{"formula": "FeGeScSe5", "sg": "Cm", "xc": "r²SCAN+rVV10", "highest magnetic moment on any atom [μ_B]": 3.46, "saturation magnetization [T]": 0.00, "energetic preference for ferromagnetism over the lowest-lying alternative ordering [meV per magnetic atom]": -234}
{"formula": "CCrHfTi", "sg": "P4mm", "xc": "DFT (r2SCAN)", "shear modulus μ [GPa]": 106, "Young's modulus of elasticity [GPa]": 259}
{"formula": "rutile F2Mg", "measured": "bulk modulus 101.32 GPa (tetragonal)", "xc": "DFT (r2SCAN)", "compression modulus [GPa]": 105}
{"formula": "ZnPdGa2Te5", "sg": "P3m1", "xc": "r²SCAN+rVV10", "calculated density [g/cm³]": 6.11, "energy relative to the most stable decomposition products [meV atom⁻¹]": 102, "cohesive energy (E_coh) [eV atom⁻¹]": 3.08, "density of states at the Fermi level [per eV per atom]": 0.22}
{"formula": "La2MoO6", "sg": "P-3c1", "xc": "DFT (r2SCAN)", "calculated density [g/cm³]": 6.96, "energy relative to the most stable decomposition products [meV atom⁻¹]": 131, "cohesive energy (E_coh) [eV atom⁻¹]": 6.44}
{"formula": "Bi5Ga3", "sg": "C2/m", "xc": "r²SCAN+rVV10", "cell volume per atom [Å^3/atom]": 29.3}
{"formula": "CoFeSiTi", "sg": "F-43m", "measured": "saturation moment per atom 0.3108 μB (magnetometry)", "xc": "DFT (r2SCAN)", "highest magnetic moment on any atom [μ_B]": 1.18, "saturation magnetization [T]": 0.00, "Fermi-level spin polarization magnitude [%]": 0.00, "energetic preference for ferromagnetism over the lowest-lying alternative ordering [meV per magnetic atom]": -32}
{"formula": "CaIrO4", "sg": "Pbcn", "xc": "DFT (r2SCAN)", "cell volume per atom [Å^3/atom]": 13.5}
{"formula": "Cu2LaV2", "sg": "I4/mmm", "xc": "DFT (r2SCAN)", "calculated density [g/cm³]": 6.22, "energy relative to the most stable decomposition products [meV atom⁻¹]": 275, "cohesive energy (E_coh) [eV atom⁻¹]": 4.05, "density of states at the Fermi level [per eV per atom]": 0.54}
{"formula": "Na2YBe2Ni7Al12O36", "sg": "Pm", "xc": "DFT (r2SCAN)", "calculated density [g/cm³]": 4.39, "energy relative to the most stable decomposition products [meV atom⁻¹]": 52, "cohesive energy (E_coh) [eV atom⁻¹]": 5.61}
{"formula": "P4Sb2Zn3", "sg": "I212121", "xc": "r²SCAN+rVV10", "cell volume per atom [Å^3/atom]": 21.0}
{"formula": "Li4Mn3Cr(PO4)4", "sg": "Pm", "case": "(010) surface", "xc": "DFT (r2SCAN)", "surface energy γ [J m⁻²]": 0.72}